Calculated properties

According to PBE0, Sc2Ge2S5 (P-3m1) has a calculated band gap of 2.1 eV.

According to MACE-MPA-0 (machine-learned potential), InAl₃P₂Sb₂ (Pm) has a lowest zone-center optical phonon frequency (negative if imaginary) of 48.54 1/cm.

According to PBE, the Sc-Mn-Pt compound ScMnPt (Amm2) has a largest local magnetic moment (spin contribution) of 3.520 Bohr magnetons.

According to PBEsol, the Ru-Rh-Co compound Ru₂RhCo (Pmm2) has a unit-cell parameter a of 2.665 Å, a cell length b of 4.164 Å, a c of 4.569 Å, a ρ of 11.92 g/cc, an avg. NN distance rNN of 2.570 Å and a smallest first-neighbour distance of cobalt of 2.554 Å.

According to PBE, the tantalum ruthenium oxide TaRuO₄ (Cmmm) has a cell volume per atom of 12 Å^3/atom.

According to PBE+D3(BJ), SnSeTe (P6₃mc) has a ρ of 6.581 g/cc, an avg. NN distance rNN of 2.927 Å, a unit-cell parameter a of 3.981 Å, a c of 11.96 Å and a ⟨dNN⟩ (Sn site, 6-fold coordination) of 2.950 Å.

At the r²SCAN level, the Ta-W-Ru compound Ta₂WRu (P4/mmm) (remark: without LO-TO splitting) shows a highest phonon wavenumber at q = 0 (without LO–TO splitting) of 214 1/cm.

At the PBEsol level, Mn₂ReCSn (P4/mmm) (+0.5% biaxial strain in the (001) plane) shows a calculated band gap of 0.0 eV.

According to PBEsol, IrCu3Al8 (C2) (remark: doubtful: it includes the strain energy of another functional's geometry) has an E_f of -0.3 eV per atom.

At the PET-OMat-S (machine-learned potential) level, the Mn-Zn compound MnZn (Pm3̄m) shows a cell volume per atom of 14 Å^3/atom. In experiments on MnZn (Pm-3m), the volume is 14.47 Å³/atom (diffraction).

According to SevenNet-0 (machine-learned potential), Cu2CoSnS4 (Fmm2) (+1% uniaxial strain along [001]) has a strain energy of 0.212 meV/atom and a uniaxial stress (tension positive) of 0.348 GPa.

According to PET-OMat-S (machine-learned potential), the gold cadmium antimonide AuCdSb (F4̄3m) (remark: without LO-TO splitting) has a highest phonon wavenumber at q = 0 (without LO–TO splitting) of 95 1/cm.

According to r²SCAN+rVV10+SOC, the niobium tungsten molybdenum sulfide NbWMo₂S₈ (P6̄m2) (at 1 GPa) has a calculated band gap of 0.0 eV.

At the EAM (force field) level, WMo (Cmme) (-2% biaxial strain in the (010) plane) shows a lowest zone-center optical phonon frequency (negative if imaginary) of 103.3 1/cm.

At the r²SCAN level, ordered Sn₀.₄₃₇₅Ge₀.₁₂₅Si₀.₄₃₇₅ (P3m1) (at 1 GPa) shows a unit-cell parameter a of 4.168 Å, a c of 27.71 Å, a ρ of 4.671 g/cc, an avg. NN distance rNN of 2.517 Å, a smallest first-neighbour distance of silicon of 2.335 Å and a maximum first-shell bond length around silicon of 2.614 Å.

At the LDA level, the hafnium tungsten oxide HfWO₄ (Cmmm) shows a N(E) within ~0.2 eV of EF of 0.701 states/eV per atom.

According to PBEsol, vacancy-ordered double perovskite potassium hexabromostannate(IV) (Fm3̄m) has a calculated band gap of 1.1 eV.

At the LDA level, an isolated sheet of MoSSe (+1.5% biaxial strain in its plane) shows a strain energy of 6.604 meV/atom and an average in-plane stress (tensile positive) of 2.315 N/m.

According to RPBE, Ga₂AlNSb₂ (I4̄m2) has a cell volume per atom of 24 Å^3/atom.

At the PBE level, ordered Sn₀.₂Si₀.₈C (R3m) shows a unit-cell parameter a of 3.193 Å, a c of 39.43 Å, a ρ of 4.165 g/cc and an avg. NN distance rNN of 1.912 Å.

According to PET-OMat-S (machine-learned potential), the gallium aluminum nitride Ga₂AlN₃ (R3) has a cell volume per atom of 11 Å^3/atom.

According to PET-OMat-S (machine-learned potential), the beryllium mercury oxide BeHg₃O₄ (I4̄2m) (remark: without LO-TO splitting) has a highest phonon wavenumber at q = 0 (without LO–TO splitting) of 626 1/cm.

According to PBE, the scandium thallium carbide ScTl₃C₃ (P6₃/mmc) has a C33 of 75.99 GPa and a C44 of 31.49 GPa.

According to rev-vdW-DF2, the Ta-Ti-Co-Al compound TaTiCo₆Al₄ (Pmm2) has a net magnetization of 0.2 μB/atom.

At the SevenNet-0 (machine-learned potential) level, ordered Hf₀.₄Ti₀.₆N (C2/m) (-2.4% biaxial strain in the (001) plane) shows a strain energy of 17.06 meV/atom and an average of the two in-plane principal stresses (tension taken as positive) of -11.10 GPa.

At the r²SCAN level, the lithium silver fluoride LiAgF₂ (R3̄m) shows a lowest zone-center optical phonon frequency (negative if imaginary) of 81.72 1/cm, an average ε∞ of 3.679, a n_avg (long-wavelength limit, mean over directions) of 1.918 and an optical birefringence (extraordinary minus ordinary) of -0.256.

At the PBE level, Ga₃P₂As (P3m1) shows a cell volume per atom of 22 Å^3/atom.

At the PET-OMAD-S (machine-learned potential) level, Al3AsSb2 (P3m1) (-3% biaxial strain in the (10-10) plane) shows a strain energy of 16.83 meV/atom and an average of the two in-plane principal stresses (tension taken as positive) of -3.363 GPa.

At the PBEsol level, the hafnium vanadium oxide HfVO₄ (P2₁2₁2) shows a largest local magnetic moment (spin contribution) of 1.027 Bohr magnetons.

According to TPSS, CsCl-type RbI (Pm-3m) (at 1 GPa) (remark: doubtful: it includes the strain energy of another functional's geometry) has an enthalpy relative to the P63/mmc phase of -17.74 meV/atom.

At the LDA level, Cr3NiSb4 (P-3m1) (remark: doubtful: it includes the strain energy of another functional's geometry) shows an E_f of 0.2 eV per atom.

At the PBE level, Ga₂CS (R3m) shows a cell volume per atom of 17 Å^3/atom.